DFT results

A15 Ti3Ir (Pm-3n) by vdW-DF3-opt2 -> lattice parameter a 4.975 Å; vs experiment: a = 5.012 Å (A15)
gillespite (BaFeSi4O10) by r²SCAN+rVV10 -> lattice parameter a 7.520 Å, cell parameter along the c axis 16.075 Å; vs experiment: a = 7.495, c = 16.05 Å (gillespite, X-ray diffraction)
BaTi4O9 (Pmmn) by r²SCAN0 -> lattice parameter a 3.763 Å, unit-cell edge length b 14.491 Å, cell parameter along the c axis 6.275 Å; vs experiment: a = 3.794, b = 14.527, c = 6.293 Å (on the paper's own axes)
O'3-NaNiO2 by B3LYP -> lattice parameter a 5.417 Å, unit-cell edge length b 2.833 Å, cell parameter along the c axis 5.632 Å, crystallographic angle β 111.38 degrees; vs experiment: a = 5.319, b = 2.845, c = 5.583 Å (Rietveld refinement of powder X-ray and neutron diffraction, on the paper's own axes)
TlHgCl3 (Pnma) by r²SCAN-L -> lattice parameter a 9.197 Å, unit-cell edge length b 4.384 Å, cell parameter along the c axis 14.158 Å; vs experiment: a = 9.16, b = 4.355, c = 14.04 Å (powder X-ray diffraction, on the paper's own axes)
millerite (NiS) by DFT (PBEsol) -> lattice parameter a 9.405 Å, cell parameter along the c axis 3.097 Å; vs experiment: a = 9.62, c = 3.149 Å (millerite, 298 K, X-ray powder diffraction)
LBO (LiB3O5) by RPBE (remark: it relaxed far from the starting structure) -> lattice parameter a 9.711 Å, unit-cell edge length b 7.658 Å, cell parameter along the c axis 4.878 Å; vs experiment: a = 8.511, b = 7.411, c = 5.173 Å (298 K, diffraction, on the paper's own axes)
Tl2O (R-3m) by DFT (PBEsol) -> lattice parameter a 3.505 Å, cell parameter along the c axis 37.847 Å; vs experiment: a = 3.516, c = 37.84 Å (anti-CdI2 polytype, rhombohedral)
fluorapatite (Ca5(PO4)3F) by revPBE+D3 -> lattice parameter a 9.411 Å, cell parameter along the c axis 6.872 Å; vs experiment: a = 9.39, c = 6.89 Å (apatite)
Cd2SiO4 (Fddd) by r²SCANh -> lattice parameter a 6.005 Å, unit-cell edge length b 9.799 Å, cell parameter along the c axis 11.830 Å; vs experiment: a = 6.011 Å (single crystal, single-crystal X-ray diffraction, on the paper's own axes)
LiMgPO4 (Pnma) by r²SCAN+D3 -> lattice parameter a 10.059 Å, unit-cell edge length b 5.857 Å, cell parameter along the c axis 4.655 Å; vs experiment: a = 10.147, b = 5.909, c = 4.692 Å (diffraction, on the paper's own axes)
cubic CaZrO3 by RPBE -> lattice parameter a 4.167 Å; vs experiment: a = 4.02 Å (diffraction)
Heusler Co2MnSi (Fm-3m) by DFT (PBEsol) -> lattice parameter a 5.560 Å; vs experiment: a = 5.654 Å (L21, 298 K)
LiSrAlF6 (LiSAF) by r²SCANh -> lattice parameter a 5.050 Å, cell parameter along the c axis 10.278 Å; vs experiment: a = 5.084, c = 10.21 Å (LiCaAlF6 type)
Zn3As2 (P42/nmc) by AM05 -> lattice parameter a 8.282 Å, cell parameter along the c axis 11.643 Å; vs experiment: a = 8.32, c = 11.76 Å (Zn3P2 type)
pyrite FeS2 (Pa-3) by DFT (PBEsol) -> lattice parameter a 5.323 Å; vs experiment: a = 5.42 Å (C2 (pyrite type), diffraction)